Computed values

formula, symmetry, system, functional, remark, result, observed
Ni₄Pd₂Co, "R3m, #160", -, MACE-MPA-0 (machine-learned potential), -, bulk modulus K 195 GPa, -
Ni₅Fe₂Cr, "I4/mmm, #139", "(001) plane strained biaxially by -3%, remaining dimensions unchanged", r²SCAN, doubtful: it relaxed to a cell whose proportions differ from the given one's by over 8%, total magnetic moment per atom 1.51 μ_B/atom, -
Ir₄LaCaAs₄, "P4/mmm, #123", "(001) plane strained biaxially by +4.5%, remaining dimensions unchanged", PBEsol, -, D(E) averaged from about 0.2 eV below to about 0.2 eV above EF 0.646 states/eV per atom; elastic strain energy 67.59 meV per atom; direction-averaged in-plane stress σip (positive for tension) 11.61 GPa, -
WNiS₄, "P2/c, #13", -, PBEsol+U, -, D(E) averaged from about 0.4 eV below to about 0.4 eV above EF 0.567 states/eV per atom, -
InPt₂Cr, "P4/mmm, #123", "(001) plane strained biaxially by +2.4%, remaining dimensions unchanged", LDA, -, largest on-site spin moment 3.430 μB, -
AlIn₂VO₆, "R3, #146", -, r²SCAN, -, average volume per atom 10.8 Å^3/atom, -
ZrSiS₄, "I4₁/amd, #141", at a pressure of 2 GPa, rSCAN, -, theoretical energy band gap 1.91 eV, -
C4F6, R-3m, -, RPA@r2SCAN, -, formation enthalpy -1.07 eV per atom, -
Al₃NiSc₂, "R-3m, #166", -, LDA, doubtful: it includes the strain energy of another functional's geometry, formation enthalpy -0.58 eV per atom, -
Cd₄Rh₂Mn, "P4/mmm, #123", -, optB88-vdW, doubtful: it includes the strain energy of another functional's geometry, formation enthalpy 0.01 eV per atom, -
nickel monosilicide, "Pmmn, #59", +2.25% shear deformation between [001] and [010], LDA, -, spectral reflectance at 589 nm 53.05 %; refractive index at a wavelength of 589 nm 3.445; extinction coefficient at 589 nm 3.098; refractive index at a wavelength of 193 nm 1.760; extinction coefficient at 193 nm 2.741, "NiSi (Pnma): refractive index = 2.599 (at 619.9 nm, polycrystalline film)"
lithium aluminium oxide, "P6₃/mmc, #194", -, MS2, -, hole effective mass (harmonic mean over directions) 1.156 m₀, -
MgCdHg2Se4, P-1, -2.4% biaxial strain in the (010) plane, HSE06, -, theoretical energy band gap 1.98 eV, -
C₄H₅IN₂O, "P-1, #2", -, r2SCAN+D3(BJ), -, average volume per atom 11.8 Å^3/atom, "volume = 12.42 Å³/atom (296 K, diffraction)"
Fe6PtPd, C2/m, C2/m order, PBEsol, -, average volume per atom 12.4 Å^3/atom, -
Y5C, R-3m, +2.4% uniaxial strain along [1-100], MACE-MPA-0 (machine-learned potential), -, elastic strain energy 4.049 meV per atom; uniaxial tensile stress (negative in compression) 1.932 GPa, -